Simulation summary

DFT (PBEsol) run on Sr5AsP7 (Cm) (remark: doubtful) finished: electron effective mass = 0.56 m₀
TASK run on TaTe4 (No. 124), +0.8% uniaxial deformation along [001] finished: calculated electronic band gap = 0.00 eV; vs lab value: unstrained TaTe4 (P4/mcc): band gap 0 eV (metallic, no gap)
DFT-LDA run on Pt2CoMo (No. 63) finished: calculated electronic band gap = 0.00 eV
r2SCAN+D3(BJ)-ATM run on SrBaS2O8 (No. 164) (remark: doubtful) finished: hole effective mass (harmonic mean over directions) = 2.799 m₀
DFT (PBEsol) run on HfMo3Ga2C2 (P3m1) (remark: without LO-TO splitting) finished: highest phonon wavenumber at q = 0 (without LO–TO splitting) = 671 cm⁻¹
hybrid DFT (HSE06) run on HgCdSe2 (No. 115) finished: calculated electronic band gap = 0.66 eV
r2SCAN+D3(BJ) run on InGa2TeSe2 (P3m1), +3.6% biaxial strain in the (0001) plane, other dimensions held finished: elastic strain energy = 21.90 meV atom⁻¹, mean in-plane normal stress in the tension-positive convention = 3.200 GPa
GFN1-xTB (tight binding) run on Ga2InN3 (No. 156), -1.2% (0001) biaxial strain finished: elastic strain energy = 2.239 meV atom⁻¹, mean in-plane normal stress in the tension-positive convention = -2.179 GPa